We ran HSE06 on tetragonal NiAuSn4 (space group P4/mmm) and found that its min. optical phonon freq. at Γ (imag. as negative) is 48.91 cm^-1.
When ZnHfSb (space group P4/nmm) is calculated with PBEsol (remark: without LO-TO splitting), the highest Γ-point phonon frequency is 191 cm^-1.
When cubic Fe3Si (space group Fm-3m) is calculated with AM05, the magnetization M is 1.22 Bohr magnetons per atom. Experiment gives Fe3Si (Fm-3m) a saturation moment per atom of 1.27 μB (D0_3, 6.5 K, bulk, prepared at 800 C).
When Sn4PbSe5 (space group I4/m) (at 2 GPa) is calculated with WC, the calculated band gap is 0.00 eV.
When tetragonal FeIr2Cd3 (space group P4/mmm) (in the FeIr2Al3 lattice) is calculated with BEEF-vdW, the min. optical phonon freq. at Γ (imag. as negative) is 120.2 cm^-1.
We ran PBEsol on monoclinic CaLaN4 (space group C2) and found that its formation enthalpy is -0.83 eV/atom.
We ran HSE06 on β1-Cu3Al (space group Fm-3m) (+2% [001] uniaxial strain) and found that its density of states within about 0.2 eV of the Fermi energy is 0.222 states/eV per atom and its average vF is 14.37 10⁵ m/s.
We ran HSE06 on hexagonal Ti2RhPtZn2 (space group P-6m2) and found that its formation enthalpy is -0.66 eV/atom.
When triclinic ordered PbHf0.5Zr0.5O3 (space group P1) is calculated with PET-OMat-S (machine-learned potential), the volume is 14.7 Å³/atom.
When anatase-type ZrO2 (+1.2% (110) biaxial strain) is calculated with r2SCAN, the volume is 14.5 Å³/atom. Experimentally, unstrained ZrO2 (P21/c) has a volume of 11.73 Å³/atom (298 K, diffraction).
We ran evGW0@r2SCAN on ZnC2N2S2 (space group C2/m) and found that its calculated band gap is 5.82 eV.
When Pd2GeSb (space group Pmc21) is calculated with r2SCAN, the density is 9.131 g/cc, the average distance from each atom to its closest neighbor is 2.575 Å, the length of lattice vector a is 3.912 Å, the cell length b is 6.605 Å, the length of lattice vector c is 5.732 Å and the average distance from the Pd site to its 10 nearest neighbors is 2.858 Å.
We ran PBEsol+D3(BJ) on hexagonal BaHOI (space group P6_3mc) and found that its average high-frequency dielectric constant is 3.424, its isotropically averaged refractive index n(λ → ∞) is 1.850 and its birefringence Δn (ne − no) is 0.021.
We ran HSE06 on AuPAs (space group P3m1) and found that its calculated band gap is 0.00 eV.
When monoclinic ordered Mg0.25Cd0.75S0.5Te0.25Se0.25 (space group Cm) is calculated with r2SCAN, the average nearest-neighbor distance around Se (CN = 4) is 2.627 Å and the average nearest-neighbor distance around Te (CN = 4) is 2.782 Å.
When Ni2CuAl3 (space group Cmmm) (at 5 GPa) is calculated with HISS, the density of states within about 0.2 eV of the Fermi energy is 0.189 states/eV per atom.
When TiTaMo2Ge2 (space group P4mm) is calculated with HSE06, the density of states within about 0.2 eV of the Fermi energy is 0.566 states/eV per atom.
We ran GFN1-xTB (tight binding) on Al4NP3 (space group P3m1) and found that its G_VRH is 32.36 GPa, its E_Hill is 84.52 GPa, its elastic stiffness coefficient c11 is 119.7 GPa, its elastic stiffness coefficient c12 is 58.40 GPa, its elastic stiffness coefficient c13 is 40.22 GPa and its elastic stiffness coefficient c33 is 136.0 GPa.
We ran r2SCAN+SOC on Au2GaSb (space group R-3m) (remark: doubtful: it includes the strain energy of another functional's geometry) and found that its formation enthalpy is -0.05 eV/atom.
We ran PBEsol on tetragonal Sb4GaNAs4 (space group I-4) and found that its min. optical phonon freq. at Γ (imag. as negative) is 46.90 cm^-1.
We ran MS-B86bl on monoclinic LaYPd2 (space group Pm) and found that its calculated band gap is 0.00 eV.
We ran HISS on monoclinic Rh3Ni2 (space group C2/m) and found that its density of states within about 0.2 eV of the Fermi energy is 0.713 states/eV per atom.
We ran PBEsol on trigonal K2CuIrH6 (space group P-3m1) (-0.5% (0001) biaxial strain) and found that its volume is 13.5 Å³/atom.
We ran HSE06 on trigonal In4Al2AsP5 (space group P3m1) and found that its calculated band gap is 1.52 eV.
When tetragonal scheelite BiVO4 (-1.5% (110) biaxial strain) is calculated with PBEsol (remark: without LO-TO splitting), the highest Γ-point phonon frequency is 815 cm^-1. Experimentally, unstrained BiVO4 (monoclinic, C2/c) has a highest zone-centre phonon of 825 cm⁻¹ (powder, Raman spectroscopy).
When chalcopyrite CuBSe2 (-3% (100) biaxial strain) is calculated with HSE06, the volume is 16.4 Å³/atom.
We ran LDA on Ca2TaO4 (space group I4/mmm) (at 2 GPa) and found that its volume is 12.8 Å³/atom.
When RuCo2Ag (space group P3m1) (at 3 GPa) is calculated with LAK, the density of states within about 0.2 eV of the Fermi energy is 0.771 states/eV per atom, the average vF is 3.532 10⁵ m/s, the spin polarization ratio near the Fermi energy is -48.13 % and the largest local spin magnetic moment μ_spin is 2.032 μB.
When tetragonal Ba2SrLa3Ca6 (space group I4mm) is calculated with PBEsol, the isotropic aggregate VP is 3.037 km s⁻¹, the transverse acoustic velocity vT in polycrystalline form is 1.731 km s⁻¹ and the elastic Debye temperature θD is 164.1 K.
When orthorhombic TiRuAgPt (space group Pmmm) is calculated with TPSS, the density of states within about 0.2 eV of the Fermi energy is 0.884 states/eV per atom and the average vF is 2.813 10⁵ m/s.
We ran HSE06 on tetragonal Pb2CuO2F2 (space group I4/mmm) and found that its calculated band gap is 0.00 eV.
We ran PET-OMAD-S (machine-learned potential) on orthorhombic Ca4NPTe (space group Cmcm) and found that its compression modulus is 54 GPa.